alpha-Fe2O3 (R-3c, No. 167)
functional: hybrid DFT (HSE06)
computed direct gap E_g^dir: 3.43 eV
measured: smallest direct gap 2.58 eV (corundum, photoelectrochemical spectral response)

C23H30O9 (P1, No. 1)
functional: hybrid DFT (HSE06)
computed direct gap E_g^dir: 5.02 eV
computed band gap with SOC: 4.99 eV

SrAl4Te7 (Pmn21)
functional: r2SCAN+rVV10
computed direct gap E_g^dir: 2.08 eV
computed band gap with SOC: 1.91 eV

KHfPS5 (C2/m, No. 12)
functional: hybrid DFT (HSE06)
computed direct gap E_g^dir: 3.11 eV
computed band gap with SOC: 2.96 eV
computed E_g^dir (with SOC): 3.12 eV

Ba2AlSnS5 (Cmc21)
functional: hybrid DFT (HSE06)
computed direct gap E_g^dir: 0.61 eV

Fe2AlO4 (P4122, No. 91)
functional: hybrid DFT (HSE06)
computed direct gap E_g^dir: 2.80 eV

Ag3AsO4 (R3c, No. 161)
functional: hybrid DFT (HSE06)
computed direct gap E_g^dir: 1.56 eV
computed band gap with SOC: 1.40 eV
measured: Ag3AsO4 (P-43n): optical gap 1.55 eV (from a Tauc plot for direct transitions, at an unstated temperature, by diffuse reflectance, on a powder)

C10H14B2CdCl4N2O4 (P-1, No. 2)
functional: hybrid DFT (HSE06)
computed direct gap E_g^dir: 4.12 eV
computed band gap with SOC: 4.12 eV

K3YBi2Te6 (C2/m, No. 12)
functional: hybrid DFT (HSE06)
computed direct gap E_g^dir: 2.46 eV
computed band gap with SOC: 1.49 eV
computed E_g^dir (with SOC): 1.70 eV

NbP2Se8 (P-4n2)
functional: hybrid DFT (HSE06)
computed direct gap E_g^dir: 1.78 eV
computed band gap with SOC: 1.72 eV

In5Se5Cl (P21/m)
functional: r2SCAN+rVV10
computed direct gap E_g^dir: 1.12 eV

RbTl(SeH)2 (I4/m, No. 87)
functional: hybrid DFT (HSE06)
computed direct gap E_g^dir: 2.33 eV
computed band gap with SOC: 2.08 eV
computed E_g^dir (with SOC): 2.08 eV

Li2Fe2O(PO4)2F (P1)
functional: hybrid DFT (HSE06)
computed direct gap E_g^dir: 1.84 eV

KVO2Cl (P21/m, No. 11)
functional: r2SCAN+U
computed direct gap E_g^dir: 2.06 eV

Ba2CrHfO6 (I4/mmm, No. 139)
functional: hybrid DFT (HSE06)
computed direct gap E_g^dir: 1.77 eV
computed band gap with SOC: 1.76 eV

AuSe2Br6 (P-1, No. 2)
functional: hybrid DFT (HSE06)
computed direct gap E_g^dir: 1.02 eV
computed band gap with SOC: 0.83 eV